Computed values

r²SCAN gives CoGeN₂ in P6₃/mmc a lowest zone-centre optic mode frequency (negative when imaginary) of 78.30 cm^-1. SevenNet-0 (machine-learned potential) predicts that Hg₅Se₄Te in R3m (uniaxially strained by +2.4% along [0001], zero transverse strain) has a lowest zone-centre optic mode frequency (negative when imaginary) of 15.06 cm^-1. GGA-PBEsol predicts that ZrC in P6/mmm has a lowest zone-centre optic mode frequency (negative when imaginary) of 144.3 cm^-1. HSE gives Ti₅Cu in Cmmm a lowest zone-centre optic mode frequency (negative when imaginary) of -132.1 cm^-1. r²SCAN predicts that Na₂H₂SSe in Pm has a lowest zone-centre optic mode frequency (negative when imaginary) of 67.43 cm^-1, a mean clamped-ion dielectric constant of 3.311 and a directionally averaged long-wavelength refractive index of 1.820. GGA-PBEsol gives LiSnBr₃ in P2₁/m a lowest zone-centre optic mode frequency (negative when imaginary) of 24.11 cm^-1, a mean clamped-ion dielectric constant of 4.258 and a directionally averaged long-wavelength refractive index of 2.064. GGA-PBEsol gives OsGaAl in I4mm a lowest zone-centre optic mode frequency (negative when imaginary) of 177.1 cm^-1, a lattice thermal conductivity at 300 K, averaged over x, y and z of 17.39 W m⁻¹ K⁻¹, a 300 K lattice thermal conductivity (LTC) transverse to the c axis of 18.21 W m⁻¹ K⁻¹, a κ_L along the c axis at 300 K of 15.76 W m⁻¹ K⁻¹ and a mean κ_lat of the monoisotopic crystal at T = 300 K of 17.89 W m⁻¹ K⁻¹. r²SCAN gives Fr₂NaGaF₆ in Fm3̄m (keeping the Fr₂NaInF₆ lattice) a lowest zone-centre optic mode frequency (negative when imaginary) of 58.71 cm^-1. GGA-PBEsol gives tetragonal AgGaS₂ ((001)-plane biaxial strain: -1.5%) a lowest zone-centre optic mode frequency (negative when imaginary) of 34.95 cm^-1. When SiC (4H, P63mc) is measured, the refractive index is 2.712. When SiC (F-43m) is measured, the electronic permittivity is 6.52. When SiC (α (4H or 6H)) is measured, the size of the birefringence is 0.043 (single crystal, at 589 nm). GGA-PBEsol predicts that 27R-SiC in R3m has a lowest zone-centre optic mode frequency (negative when imaginary) of 98.39 cm^-1, a mean clamped-ion dielectric constant of 7.191, a directionally averaged long-wavelength refractive index of 2.682 and a refractive index difference n_e − n_o of 0.054. SevenNet-0 (machine-learned potential) gives ScInCO in R3̄m a lowest zone-centre optic mode frequency (negative when imaginary) of 46.35 cm^-1. GGA-PBEsol predicts that RbNaMg₂As₂ in P4mm has a lowest zone-centre optic mode frequency (negative when imaginary) of 76.33 cm^-1.